| Formula | Space group | Case | Theory | Remark | Highest phonon wavenumber at q = 0 (without LO–TO splitting) [1/cm] | expt. |
|---|---|---|---|---|---|---|
| SrRh2As2 | P3_221 | on the lattice of SrRh2P2 | r²SCAN | without LO-TO splitting | 386 | - |
| zinc-blende HgSe | F-43m | - | PBEsol | without LO-TO splitting | 124 | highest zone-centre phonon 133 cm⁻¹ (90 K, Raman scattering) |